First-principles data

HfZrO4 [P-4m2] was studied in HSE06, where its calculated smallest direct gap equals 6.059 eV.
ferroelectric LN was studied in HSE06@PBE, where its calculated smallest direct gap equals 5.501 eV. In experiments on it, the smallest direct gap is 4.3 eV (single crystal, 298 K, direct transition).
A 2D sheet of hafnium trisulfide (HfS3) was studied in LDA, where its calculated smallest direct gap equals 1.015 eV.
Hf1 O6 Sn1 Zn2 [R3, rhombohedral] was studied in PBEsol, where its calculated smallest direct gap equals 2.427 eV.
K1 O6 Sn2 Y1 [Amm2, orthorhombic] was studied in HSEsol, where its calculated smallest direct gap equals 3.883 eV.
Within r2SCAN, a 2D sheet of Ca1 O4 Sn3 is found to have a calculated smallest direct gap of 2.215 eV.
Within optB88-vdW, S1 Se1 Ti1 [P3m1, trigonal] (in the ZrSSe lattice) is found to have a calculated smallest direct gap of 0.324 eV.
CaF2 [Fm-3m] (+1% biaxial strain in the (111) plane) was studied in GW (G0W0 from PBE), where its calculated smallest direct gap equals 11.18 eV. Experimentally, unstrained CaF2 (fluorite, Fm-3m) has a smallest direct gap of 11.7 eV (single crystal, Γ15-Γ1 interband transition, above exciton peak, reflection spectra).
Within PBE+D3(BJ), ordered AlTe0.5Se0.25S0.25 [P3m1, trigonal] (in the Ga4Te2SeS lattice) is found to have a calculated smallest direct gap of 0.941 eV.
YInGa4Al2N8 [Pm] (-1.2% uniaxial strain along [100]) was studied in PBE, where its calculated smallest direct gap equals 1.554 eV.
NaSr2LaTi4O12 [P-42m] (+0.8% biaxial strain in the (001) plane) was studied in HSE03, where its calculated smallest direct gap equals 3.025 eV.
Within LDA, a 2D sheet of Al2 B1 N3 (biaxially strained in plane by +2%) is found to have a calculated smallest direct gap of 3.158 eV.
O6 Si1 Ti2 [C2, monoclinic] was studied in HSE06, where its calculated smallest direct gap equals 5.460 eV.
Within optB86b-vdW, Al4Se3S [P3m1] is found to have a calculated smallest direct gap of 2.215 eV.
Within WC, cubic perovskite CsCdF3 [Pm-3m] (+2% biaxial strain in the (001) plane, other dimensions held) is found to have a calculated smallest direct gap of 4.019 eV.
Sc2InAlO6 [R3] (+2% biaxial strain in the (0001) plane) was studied in PBEsol, where its calculated smallest direct gap equals 3.526 eV.
Within GW (G0W0 from PBE), K3Li3PAs [R3m] is found to have a calculated smallest direct gap of 1.962 eV.
Within GW (G0W0 from LDA), ordered Mg0.5Hg0.5I2 [P-4m2, tetragonal] (+1.5% biaxial strain parallel to (001)) is found to have a calculated smallest direct gap of 2.869 eV.
Within HSE06@PBE, ZnSe [P6422] is found to have a calculated smallest direct gap of 1.361 eV. Experiment gives ZnSe (F-43m) a band gap of 2.8 eV (bulk).
Ag5 I2 P1 S4 [Amm2, orthorhombic] (+2% biaxial strain parallel to (001)) was studied in HSE06@PBE, where its calculated smallest direct gap equals 2.365 eV.
ordered Al0.5In0.5N [P-4m2, tetragonal] was studied in GW (G0W0 from PBEsol), where its calculated smallest direct gap equals 1.891 eV. Experimentally, Al0.5In0.5N (alloy, wurtzite, P63mc) has an optical gap of 2.56 eV (film, sputtered on sapphire, degenerate n-type 10^20-10^21 cm-3, Burstein-Moss shifted).
Within PBEsol, GaScO3 [P1] (on the lattice of GaAlO3) is found to have a calculated smallest direct gap of 2.968 eV.
Within HSE06@PBE, beta-silicon nitride (shear strain of +2.25% between the [0001] and [11-20] directions) is found to have a calculated smallest direct gap of 5.963 eV. Experimentally, unstrained Si3N4 (cubic spinel, Fd-3m) has a band gap of 4.8 eV (powder, soft X-ray absorption and emission spectroscopy).
Within PBE, orthorhombic perovskite barium zirconium sulfide is found to have a calculated smallest direct gap of 1.049 eV. Experiment gives it a band gap of 1.73 eV (perovskite, direct, UV-Vis and photoluminescence).
half-Heusler ZrPdSn (-0.75% biaxial strain parallel to (111)) was studied in GW (G0W0 from PBE), where its calculated smallest direct gap equals 1.524 eV.
Within r²SCAN+D3(BJ), sphalerite-type cadmium telluride is found to have a calculated smallest direct gap of 1.239 eV. Experimentally, it has a band gap of 1.45 eV (cubic).
Within GW (G0W0 from PBE), cadmium(II) sulfide (CdS) [F-43m, cubic] (in the CdSe lattice) is found to have a calculated smallest direct gap of 1.576 eV. In the lab, unstrained CdS (P63mc) shows a band gap of 2.5 eV.
Within PBE0@PBE, Bi3 Br2 Ca6 Cl1 [P31m, trigonal] is found to have a calculated smallest direct gap of 2.250 eV.
BN [F-43m] was studied in HSE06, where its calculated smallest direct gap equals 10.47 eV. In experiments on BN (hexagonal layered, P63/mmc), the smallest direct gap is 6.36 eV (film, 300 K, photocurrent excitation spectroscopy).
Within PBE+D3(BJ), S5 Se5 Sn3 Ti2 [P3m1, trigonal] (remark: doubtful: the gap is so narrow that the bands may be crossed or inverted) is found to have a calculated smallest direct gap of 0.054 eV.
ordered Cd0.5Zn0.5S [Cm, monoclinic] was studied in PBE0@PBE, where its calculated smallest direct gap equals 3.233 eV.
Cd1 Nb2 S7 Zn1 [C2, monoclinic] was studied in PBEsol, where its calculated smallest direct gap equals 0.659 eV.